[PBE+D4] GaAl2 in C2/c: computed band gap = 0.0 eV
[DFT-PBEsol] Pb₄SnS₂Se₃ in No. 166: computed band gap = 0.2 eV
[RPBE] Al3P2As in Pmn21, (100) surface, 3.9 Å film: computed band gap = 2.2 eV
[HSE06@PBE] K₂PtC₂ in No. 164: computed band gap = 1.7 eV
[DFT-PBEsol] MoSSe in No. 164, free-standing 2D crystal, number of layers: 1: computed band gap = 1.7 eV [lab value: MoSSe (Janus 1H monolayer, P3m1): optical gap 1.75 eV (monolayer, 77 K, photoluminescence)]
[DFT-r2SCAN] GeCrTe3 in R-3, sheet, 2 layers: computed band gap = 0.5 eV [lab value: bulk GeCrTe3 (R-3): band gap 0.6 eV (indirect, approximate)]
[AM05] Cu₆SnSi in No. 25: computed band gap = 0.0 eV
[DFT-PBEsol] MgCdTe₂ in No. 8: computed band gap = 1.3 eV
[HSE06+D3(BJ)] GaAlO₃ in No. 160, free-standing 2D crystal, 3-layer: computed band gap = 0.0 eV [lab value: GaAlO3 (alloy, R-3c): band gap 6.45 eV (film, XPS energy-loss onset)]
[optB86b-vdW] ZrTiAs₂Br₂ in No. 10, free-standing 2D crystal, 2-layer: computed band gap = 0.0 eV
[DFT-PBEsol] GaAs, (1 1 0) facet, film 22.0 angstroms in thickness: computed band gap = 0.7 eV [lab value: bulk GaAs (zincblende, F-43m): band gap 1.4 eV]
[DFT-HSE06] MgZnSe₂ in No. 156, (11-20) facet, film 6.1 angstroms in thickness: computed band gap = 3.5 eV
[PBE+D3(BJ)] Bi4S3Se3 in C2/m, sheet, 1 layer: computed band gap = 1.0 eV
[DFT-PBE] PbMgO₂ in No. 129, (1 0 0) facet, film 9.6 angstroms in thickness: computed band gap = 1.4 eV
[PBE+D3] wurtzite InN in P63mc, (10-10) surface, 15.5 Å film: computed band gap = 0.2 eV [lab value: bulk InN (P63mc): band gap 0.7 eV (photoluminescence)]
[DFT-PBEsol] NiCoB₂ in No. 11, (0 0 1) facet, film 16.0 angstroms in thickness: computed band gap = 0.0 eV
[DFT-PBE] alpha-SnS in Pnma, (010) surface, 6.0 Å film: computed band gap = 0.9 eV [lab value: bulk SnS (orthorhombic layered, Pnma): band gap 1.15 eV (80 K, optical absorption)]
[HSE06@PBE] Li₂TaNbO₆ in No. 148, (11-20) facet, film 7.7 angstroms in thickness (remark: doubtful: the cells may differ in a second way, such as a distortion that only some of them made, so their differences needn't come from the stated change): computed band gap = 4.7 eV
[DFT (LDA)] CsRbSiBrI5 in Imm2, (010) surface, 11.9 Å film: computed band gap = 0.2 eV
[DFT-r2SCAN] TaCo₃ in No. 166: computed band gap = 0.0 eV
[DFT-HSE06] CdHgZn₃S₅ in No. 160, (11-20) facet, film 7.8 angstroms in thickness: computed band gap = 2.7 eV
[HSE06@PBE] BaSrZr₂O₆ in No. 123: computed band gap = 5.1 eV
[r2SCAN0] GeSi₂N₄ in No. 6: computed band gap = 6.1 eV
[MS2] HfSnO₄ in No. 65, (1 0 0) facet, film 6.8 angstroms in thickness: computed band gap = 2.1 eV
[DFT-HSE06] Pb₄Sn₄S₄TeSe₃ in No. 160 (remark: doubtful: the step to a band edge, which was taken from another method's bands, may not hold here): computed band gap = 0.0 eV
[DFT-HSE06] Al₂NP in No. 160, (11-20) facet, film 6.9 angstroms in thickness: computed band gap = 2.2 eV
[PBE0@PBE] Al₂PAs in No. 160, (11-20) facet, film 9.9 angstroms in thickness: computed band gap = 2.1 eV
[HSEsol] B1 LiBr: computed band gap = 6.0 eV [lab value: band gap 7.6 eV]
[DFT (LDA)] GaAlAsSb in R3m, (11-20) surface, 10.6 Å film: computed band gap = 0.5 eV
[DFT-PBE] CsK3Cl4 in R-3m, (11-20) surface, 6.9 Å film: computed band gap = 4.0 eV
[PBE0+D3(BJ)-ATM] CdZnSeTe in R3m: computed band gap = 1.6 eV
[HSE06@PBE] NaI in No. 166: computed band gap = 4.7 eV [lab value: NaI (Fm-3m): band gap 5.9 eV]